First-principles data

Within r2SCAN, AlCu₂Ta in P4/mmm is found to have an average electron speed at the Fermi level of 6.486 10⁵ m/s. Within r2SCAN, PbGeSi4N8 in I-4 (+1.5% shear strain between [100] and [001]) is found to have an energy relative to the unstrained structure of 1.089 meV atom⁻¹ and a σ_shear of 2.324 GPa. Within PBEsol, NiCsO₂ in Cmcm (ferromagnetic (110) sheets with alternating magnetization) is found to have an atomic volume of 21.3 Å3/atom. Within PET-OMat-S (machine-learned potential), Al₅Ni₂RuTi₂ in P4/mmm is found to have a bulk modulus of 136 GPa. Within WC, Ga₂Hf₃ in P4/mbm (+2% (001) biaxial strain) is found to have a N(E) within ~0.2 eV of E_F of 0.990 states/eV per atom. ordered Hf₀.₁₂₅Ti₀.₈₇₅O₂ in P1 was studied in r2SCAN, where its cell length a equals 5.192 Å, its unit-cell parameter b equals 5.494 Å, its unit cell dimension c equals 9.280 Å, its density ρ equals 4.828 g cm⁻³, its mean distance to the closest neighbouring atom equals 1.898 Å and its minimum first-shell coordination distance d_min of Ti equals 1.853 Å. MoNb₂Al in Immm was studied in rMS-RPBEl, where its E_form equals -0.14 eV/atom. Within PBEsol, Ba₂Sb₂O₇ in C2/m is found to have a calculated VBM–CBM gap of 2.24 eV. Mo₂C in Pnma was studied in SevenNet-l3i5 (machine-learned potential), where its atomic volume equals 12.6 Å3/atom. Al₅In₃As₃Sb₅ in R3m was studied in r2SCAN0+SOC, where its atomic volume equals 28.5 Å3/atom. TiCo2As2 in P-3m1 (+1.5% uniaxial strain along [1-100]) was studied in r2SCAN, where its cell length a equals 3.814 Å, its unit cell dimension c equals 5.844 Å, its density ρ equals 7.197 g cm⁻³, its mean distance to the closest neighbouring atom equals 2.339 Å, its minimum first-shell coordination distance d_min of Ti equals 2.636 Å and its longest center-to-vertex distance in the Ti coordination polyhedron equals 2.659 Å. Within r2SCAN-L, MoZrHfTe₆ in P3m1 (remark: doubtful: it includes the strain energy of another functional's geometry) is found to have an E_form of -0.65 eV/atom. NaLaTa2O6 in Fm-3m was studied in PBEsol, where its N(E) within ~0.2 eV of E_F equals 0.284 states/eV per atom, its Hill shear modulus equals 73.38 GPa, its Young's modulus (Voigt–Reuss–Hill average) equals 197.2 GPa, its stiffness matrix element C11 equals 423.5 GPa, its stiffness matrix element C12 equals 104.5 GPa and its stiffness matrix element C44 equals 41.01 GPa. Ni₃Pd₃Co in R3m was studied in EAM (force field), where its bulk modulus equals 157 GPa. DyPo in R3̄m was studied in SCAN+rVV10, where its net magnetization equals 0.00 μB/atom. Within HSE06, PuB6 in P4/mmm is found to have an atomic volume of 9.9 Å3/atom. Measurements on PuB6 (Pm-3m) find a volume of 10.14 Å³/atom (diffraction). MoZrCN in R3m (at 3 GPa) was studied in rSCAN, where its N(E) within ~0.2 eV of E_F equals 0.363 states/eV per atom and its average electron speed at the Fermi level equals 5.088 10⁵ m/s. SnNiAu₃Pt₃ in Amm2 was studied in r2SCAN (remark: doubtful), where its N(E) within ~0.2 eV of E_F equals 0.615 states/eV per atom and its spin polarization near the Fermi level equals -68.86 %. Within LDA, Cu₂BeSiS₄ in Aem2 is found to have a relative energy E_rel (reference: I4̄2m ordering) of -17.56 meV atom⁻¹. Within MACE-MPA-0 (machine-learned potential), HfFeRhAl in F-43m is found to have a minimum optical phonon frequency ω_min at the Γ point (imaginary modes negative) of 166.1 cm-1. Al7Sb5As2 in R3m (at 4.5 GPa) was studied in HSE06, where its calculated min. direct gap equals 1.292 eV. Ru7Pt in Fmm2 (+2% uniaxial strain along [010]) was studied in GFN1-xTB (tight binding), where its energy relative to the unstrained structure equals 6.118 meV atom⁻¹ and its uniaxial stress (+ tensile, − compressive) equals 5.667 GPa. Within r2SCAN, SnZn₂Te₃ in P3̄m1 is found to have an E_form of -0.24 eV/atom. AgSn2Sb in P4/mmm was studied in r2SCAN, where its N(E) within ~0.2 eV of E_F equals 0.473 states/eV per atom and its average electron speed at the Fermi level equals 10.58 10⁵ m/s.